Simulation summary

rhombohedral Fe5 W3 in R32, No. 155 was studied in PET-OMat-S (machine-learned potential), where its volume equals 13.0 Å³ per atom.
Within DFT-r2SCAN, triclinic ordered Zn₀.₅Hg₀.₅InF₅ in P1̄, No. 2 is found to have a volume of 14.5 Å³ per atom.
Within DFT-PBEsol, cubic Fe4 Ru1 V1 in F4̄3m, No. 216 (remark: doubtful) is found to have a volume of 11.3 Å³ per atom.
ZnTe in P63mc was studied in DFT-PBEsol, where its volume equals 27.9 Å³ per atom. Experiment gives ZnTe (F-43m) a volume of 28.22 Å³/atom (diffraction).
Lu2AsPO8 in I-4m2 was studied in DFT-PBEsol, where its volume equals 12.1 Å³ per atom.
rhombohedral Cu1 Sr1 in R3̄m, No. 166 (-3% uniaxial strain along [0001]) was studied in SevenNet-l3i5 (machine-learned potential), where its volume equals 30.9 Å³ per atom.
Na2MgZrTe4 in P2/m was studied in r²SCAN+SOC, where its volume equals 29.1 Å³ per atom.
TaNb3Ru4 in Imm2 was studied in PET-OMAD-S (machine-learned potential), where its volume equals 15.4 Å³ per atom.
trigonal Al8 Y1 Zr3 in P3m1, No. 156 was studied in HSE12s+SOC, where its volume equals 18.2 Å³ per atom.
tetragonal Hf1 Pd2 Pt1 in P4/mmm, No. 123 was studied in BEEF-vdW, where its volume equals 16.4 Å³ per atom.
Within DFT-PBEsol, tetragonal ordered In₀.₂₅Al₀.₅Ga₀.₂₅Sb in I4̄, No. 82 is found to have a volume of 30.3 Å³ per atom.
orthorhombic rubidium hydrogen sulfide in Cmcm, No. 63 (at 3 GPa, started as Cmcm) was studied in BEEF-vdW, where its volume equals 22.9 Å³ per atom.